With DFT (r2SCAN), we obtain for Li7Zn10Al3 (space group R3, no. 146) a magnetic moment per atom of 0.00 μB/atom.
With r2SCAN+U, we obtain for Li3MnTaO5 (space group P-1, no. 2) a crystallographic density D_x of 5.68 g/cm^3.
With DFT (r2SCAN), we obtain for Y2Be2O5 (space group Cc, no. 9) a theoretical smallest valence-to-conduction band separation at the same k-point of 5.53 eV.
Calculations on PrCuOSe (space group P4/nmm) with DFT-PBE yield a crystallographic density D_x of 6.85 g/cm^3.
With r2SCAN+U, we obtain for inverse spinel FeGa2O4 (space group Imma, no. 74) a crystallographic density D_x of 5.89 g/cm^3 and a decomposition energy (negative if stable) of 17 meV atom⁻¹.
With DFT (r2SCAN), we obtain for Cs2LiVS4 (space group Fddd, no. 70) a magnetic moment per atom of 0.00 μB/atom.
Calculations on MnNiPdZn2 (space group P2/m) with DFT (r2SCAN) yield a largest site-resolved magnetic moment of 3.91 μ_B, a J_s of 0.68 T, an absolute DOS spin polarization at E_F of 15 % and an energy of the lowest non-ferromagnetic order relative to the ferromagnetic state of 48 meV per magnetic atom.
Calculations on CrSbO4 (space group I41md) with r2SCAN+rVV10 yield a magnetic moment per atom of 0.00 μB/atom.
With DFT (r2SCAN), we obtain for SVPO (space group C2/m, no. 12) a crystallographic density D_x of 5.36 g/cm^3, a decomposition energy (negative if stable) of -13 meV atom⁻¹ and a cohesion energy of 4.90 eV atom⁻¹.
With r2SCAN+U, we obtain for Fe2GaO4 (space group Imma, no. 74) a magnetic moment per atom of 0.00 μB/atom. Measurements on Fe2GaO4 (spinel, Fd-3m) find a saturation moment per atom of 0.679 μB (quenched).
With DFT (r2SCAN), we obtain for Al3BO6 (space group P21, no. 4) a crystallographic density D_x of 3.78 g/cm^3, a decomposition energy (negative if stable) of 34 meV atom⁻¹ and a cohesion energy of 6.51 eV atom⁻¹.
Calculations on Nb4O5 (space group Cmmm, no. 65) with DFT (r2SCAN) yield a crystallographic density D_x of 6.76 g/cm^3, a decomposition energy (negative if stable) of 32 meV atom⁻¹, a cohesion energy of 6.83 eV atom⁻¹ and an electronic density of states at the Fermi level N(E_F) of 0.24 per eV per atom.
Calculations on orthorhombic NaClO4 (space group Cmcm) with DFT (r2SCAN) yield a volume per atom of 13.2 A^3/atom. In experiments on it, the volume is 13.58 Å³/atom (diffraction).
Calculations on HgCdSe2 (space group I-42d, no. 122) with hybrid DFT (HSE06) yield a theoretical bandgap energy of 0.67 eV.
With DFT (r2SCAN), we obtain for V2MnFe (space group Fm-3m, no. 225) an E_form of -0.15 eV atom⁻¹.
Calculations on Cs2PdBr4Cl2 (space group I4/mmm, no. 139) with DFT (r2SCAN) yield an E_form of -1.28 eV atom⁻¹.
Calculations on KNbO2 (space group P63/mmc) with DFT-PBE yield a theoretical smallest valence-to-conduction band separation at the same k-point of 1.48 eV.
Calculations on CuGa2AlO5 (space group P-6m2) with hybrid DFT (HSE06) yield a volume per atom of 10.2 A^3/atom.
Calculations on V2IBr5 (space group Cm, no. 8) (double counting: following, kelvin: 600) with PBEsol+DMFT at 600 K, paramagnetic yield a DMFT long-time local moment along one axis in the paramagnetic state, maximum over sites of 2.1 μ_B and a maximum root-mean-square z component of the instantaneous local moment in DMFT of 2.35 μ_B.
Calculations on Ti2MoCu (space group P4/mmm) with DFT-PBE yield a crystallographic density D_x of 6.92 g/cm^3, a decomposition energy (negative if stable) of -8 meV atom⁻¹, a cohesion energy of 5.24 eV atom⁻¹ and an electronic density of states at the Fermi level N(E_F) of 0.97 per eV per atom.
With r2SCAN+U, we obtain for AgCoF3 (space group C2/c) a theoretical smallest valence-to-conduction band separation at the same k-point of 2.07 eV.
Calculations on CaSnTe2 (space group P4/mmm, no. 123) with DFT-PBE yield a volume per atom of 33.0 A^3/atom.
Calculations on berndtite (tin(IV) sulfide) (space group P-3m1, no. 164) with r2SCAN+rVV10 yield a vacuum-level shift from one side of a freestanding layer to the other of 0.00 eV.
Calculations on LuHTe (space group Pnma, no. 62) with r2SCAN+rVV10 yield a magnetic moment per atom of 0.00 μB/atom.
Calculations on GaTeBr (space group Pnma, no. 62) with hybrid DFT (HSE06) yield a theoretical bandgap energy of 2.96 eV.
Calculations on Y2NbB4N (space group P63/mmc) with DFT (r2SCAN) yield a magnetic moment per atom of 0.00 μB/atom.
With DFT-PBE, we obtain for cubic Laves phase GdPt2 a volume per atom of 19.2 A^3/atom. In experiments on GdPt2 (Fd-3m), the volume is 18.54 Å³/atom (diffraction).
Calculations on Dion–Jacobson layered perovskite rubidium calcium tantalate with DFT (r2SCAN) yield a magnetic moment per atom of 0.00 μB/atom.
Calculations on La2TcO5 (space group C2/c, no. 15) with DFT (r2SCAN) yield a volume per atom of 14.6 A^3/atom.
Calculations on CrNi8Ga (space group P4/m, no. 83) with r2SCAN+rVV10 yield a magnetic moment per atom of 0.59 μB/atom.
Calculations on LiCaBi (space group F-43m, no. 216) with hybrid DFT (HSE06) yield a theoretical smallest valence-to-conduction band separation at the same k-point of 1.94 eV and a crystallographic density D_x of 4.51 g/cm^3.
Calculations on KErTe2 (space group R-3m, no. 166) with optB86b-vdW yield an E_form of -1.41 eV atom⁻¹.